According to HSE06@PBE, PbZrO3 in Cmcm has a theoretical electronic band gap of 3.08 eV.
At the HSE level, LiAsCr4O8 in Imm2 shows a theoretical electronic band gap of 2.56 eV.
Measurements on NaSn2As2 (R-3m) find a band gap of 0 eV (a metal, no gap). At the r²SCAN+rVV10 level, rhombohedral NaSn<sub>2</sub>As<sub>2</sub> in R-3m shows a theoretical electronic band gap of 0.00 eV.
At the DFT-LDA level, orthorhombic GeSi<sub>7</sub> in Pmm2 shows a theoretical electronic band gap of 0.46 eV.
When unstrained Bi2S3 (Pnma) is measured, the band gap is 1.3 eV (298 K). According to HSE, bismuthinite (bismuth sulfide) (+1.2% biaxial strain in the (001) plane) has a theoretical electronic band gap of 2.02 eV.
At the GGA-PBE level, tetragonal Hf$_2$SrBaO$_6$ in P4/mmm, No. 123 (uniaxial strain ∥ [010]: +2%, transverse dimensions constant) shows a theoretical electronic band gap of 3.51 eV.
According to GGA-PBEsol, trigonal TaSi<sub>4</sub>C<sub>3</sub>Ge<sub>2</sub> in P3m1 (at 2 GPa) has a theoretical electronic band gap of 0.00 eV.
At the r²SCAN+D3(BJ)-ATM level, umangite (Cu<sub>3</sub>Se<sub>2</sub>) (+1% biaxial strain in the (001) plane) shows a theoretical electronic band gap of 0.00 eV.